## BaCr2As2 [No. 139]
DFT (PBE) results
formation energy from the elements: -0.52 eV/atom

## ordered Ba0.5Sr0.5HfO3 [No. 123]
revPBE results
remark: doubtful: it includes the strain energy of another functional's geometry
formation energy from the elements: -3.27 eV/atom

## HfZrVNb2N5 [No. 44]
SevenNet-l3i5 (machine-learned potential) results
formation energy from the elements: -1.28 eV/atom

## PtCu [No. 65]
MACE-MPA-0 (machine-learned potential) results
formation energy from the elements: -0.10 eV/atom

## D022 VAl3 [I4/mmm]
r2SCAN meta-GGA results
formation energy from the elements: -0.35 eV/atom
observed: formation enthalpy -111 kJ/mol, or -0.288 eV per atom (at 298 K, by calorimetry)

## InGaAlSb3 [P3m1]
DFT-LDA results
formation energy from the elements: -0.13 eV/atom

## KNaSeO4 [No. 164]
MACE-MPA-0+D3(BJ) (machine-learned potential) results
formation energy from the elements: -1.58 eV/atom

## B2 RuAl [No. 221]
DFT (PBEsol) results
formation energy from the elements: -0.63 eV/atom
observed: formation enthalpy -120 kJ/mol

## EuZnAlP2 [No. 11]
SevenNet-0 (machine-learned potential) results
formation energy from the elements: -0.76 eV/atom

## moissanite-6H (SiC), started as P63mc
PET-MAD-S 1.6 (machine-learned potential) results
remark: doubtful: it includes the strain energy of another functional's geometry
formation energy from the elements: -0.34 eV/atom
observed: formation enthalpy -65.2 kJ/mol (6H, 298 K)

## TiC [No. 187]
MACE-MPA-0 (machine-learned potential) results
formation energy from the elements: -0.29 eV/atom
observed: TiC (Fm-3m): formation enthalpy -184.5 kJ/mol, or -0.9561 eV/atom (298 K)

## ordered AlP0.6As0.4 [No. 160]
MACE-MPA-0 (machine-learned potential) results
formation energy from the elements: -0.57 eV/atom

## Ni3AgBi [No. 187]
DFT (PBE) results
formation energy from the elements: 0.31 eV/atom

## BaNb4V2O16 [Amm2]
PBE+U results
formation energy from the elements: -2.81 eV/atom

## Sc2O3 [No. 167]
DFT (PBEsol) results
formation energy from the elements: -3.63 eV/atom
observed: Sc2O3 (Ia-3): formation enthalpy -3.95 eV/atom (298 K)

## ordered PdIn1.25Ga0.75 [No. 215]
DFT (PBEsol) results
formation energy from the elements: -0.40 eV/atom